Simulation summary

formula; space group; theory; atomic volume [Å3/atom]; experiment
Nb3Au; Pm-3n; vdW-DF3-opt2; 18; volume = 17.66 Å³/atom (diffraction)